{"compound": "zinc-blende HfC", "method": "PBEsol", "density [g/cm³]": 10.02, "mean distance to the nearest neighbour [Å]": 2.173, "lattice constant a [Å]": 5.017, "mean distance from the Hf site to its 4 nearest neighbours [Å]": 2.173, "observed": "HfC (cubic, Fm-3m): density = 12.76 g/cm³ (theoretical density)"}
{"compound": "cubic ordered BeTe0.75Se0.25", "space_group": "P-43m", "method": "PBEsol", "density [g/cm³]": 4.979, "mean distance to the nearest neighbour [Å]": 2.329, "lattice constant a [Å]": 5.496, "mean distance from Te to its 4 nearest neighbours [Å]": 2.416, "mean distance from Se to its 4 nearest neighbours [Å]": 2.277}
{"compound": "hexagonal CuCdSi", "space_group": "P63/mmc", "method": "PBEsol", "density [g/cm³]": 6.879, "mean distance to the nearest neighbour [Å]": 2.529, "lattice constant a [Å]": 4.049, "lattice constant c [Å]": 6.938, "mean distance from the Cd site to its 12 nearest neighbours [Å]": 2.911}
{"compound": "rock-salt LaSb", "space_group": "Fm-3m", "method": "r²SCAN", "density [g/cm³]": 6.124, "mean distance to the nearest neighbour [Å]": 3.282, "lattice constant a [Å]": 6.563, "mean distance from the Sb site to its 6 nearest neighbours [Å]": 3.282, "observed": "a = 6.499 Å (NaCl type, single crystal, 298 K)"}
{"compound": "rhombohedral ordered Ga0.5Al0.5Sb", "space_group": "R-3m", "method": "PBEsol", "density [g/cm³]": 6.080, "mean distance to the nearest neighbour [Å]": 2.845, "lattice constant a [Å]": 3.973, "lattice constant c [Å]": 20.39, "mean distance from the Sb site to its 6 nearest neighbours [Å]": 2.855}
{"compound": "rhombohedral RbO3I", "space_group": "R3m", "method": "PBEsol", "density [g/cm³]": 4.842, "mean distance to the nearest neighbour [Å]": 2.077, "lattice constant a [Å]": 6.300, "lattice constant c [Å]": 7.794, "mean distance from the I site to its 3 nearest neighbours [Å]": 1.835, "observed": "density = 4.471 g/cm³ (305 K), a = 6.413 Å"}
{"compound": "cubic ordered Mg0.75Zn0.25O", "space_group": "Pm-3m", "system": "-3% biaxial strain in the (001) plane", "method": "PBEsol", "density [g/cm³]": 4.604, "mean distance to the nearest neighbour [Å]": 2.051, "shortest distance from O to its first shell of neighbours [Å]": 2.051, "longest distance from O to its first shell of neighbours [Å]": 2.167, "strain normal to the (001) plane [%]": 2.478}
{"compound": "ZrNb2C3", "space_group": "P-3m1", "method": "PBEsol", "density [g/cm³]": 7.514, "mean distance to the nearest neighbour [Å]": 2.248, "lattice constant a [Å]": 3.196, "lattice constant c [Å]": 7.821, "mean distance from the Nb site to its 6 nearest neighbours [Å]": 2.238}
{"compound": "hexagonal Pt2AgTi", "space_group": "P-6m2", "method": "PBEsol", "density [g/cm³]": 14.66, "mean distance to the nearest neighbour [Å]": 2.704, "lattice constant a [Å]": 2.800, "lattice constant c [Å]": 9.108, "mean distance from the Pt site to its 12 nearest neighbours [Å]": 2.797}
{"compound": "tetragonal ZnCd2SeTe2", "space_group": "I-4m2", "method": "PBEsol", "density [g/cm³]": 5.742, "mean distance to the nearest neighbour [Å]": 2.647, "lattice constant a [Å]": 4.393, "lattice constant c [Å]": 18.71, "mean distance from the Zn site to its 4 nearest neighbours [Å]": 2.641}
{"compound": "cubic ordered Zn0.25Cd0.75Te", "space_group": "P-43m", "method": "PBEsol", "density [g/cm³]": 5.822, "mean distance to the nearest neighbour [Å]": 2.708, "lattice constant a [Å]": 6.386, "mean distance from Cd to its 4 nearest neighbours [Å]": 2.806, "mean distance from Zn to its 4 nearest neighbours [Å]": 2.650}
{"compound": "CsCl-type AuY", "method": "PBEsol", "density [g/cm³]": 10.61, "mean distance to the nearest neighbour [Å]": 3.074, "lattice constant a [Å]": 3.550, "mean distance from the Au site to its 8 nearest neighbours [Å]": 3.074, "observed": "a = 3.559 Å (diffraction)"}
{"compound": "cubic SnGa2Li", "space_group": "Fm-3m", "method": "PBEsol", "density [g/cm³]": 5.504, "mean distance to the nearest neighbour [Å]": 2.962, "lattice constant a [Å]": 6.839, "mean distance from the Ga site to its 8 nearest neighbours [Å]": 2.962}
{"compound": "TiSi2", "space_group": "I4/mcm", "method": "PBEsol", "density [g/cm³]": 3.674, "mean distance to the nearest neighbour [Å]": 2.598, "lattice constant a [Å]": 6.096, "lattice constant c [Å]": 5.063, "mean distance from the Si site to its 5 nearest neighbours [Å]": 2.638, "observed": "TiSi2 (orthorhombic, Fddd): density = 4 g/cm³"}
{"compound": "omega-phase Hf", "method": "PBEsol", "density [g/cm³]": 13.86, "mean distance to the nearest neighbour [Å]": 2.914, "lattice constant a [Å]": 4.919, "lattice constant c [Å]": 3.061, "mean distance from the Hf site to its first shell of neighbours [Å]": 3.134, "observed": "Hf (hcp, P63/mmc): density = 13.36 g/cm³"}
{"compound": "rhombohedral ordered Al0.5Ga0.5F3", "space_group": "R-3", "method": "PBEsol", "density [g/cm³]": 3.859, "mean distance to the nearest neighbour [Å]": 1.823, "lattice constant a [Å]": 4.948, "lattice constant c [Å]": 12.83, "mean distance from Al to its 6 nearest neighbours [Å]": 1.813, "mean distance from Ga to its 6 nearest neighbours [Å]": 1.896}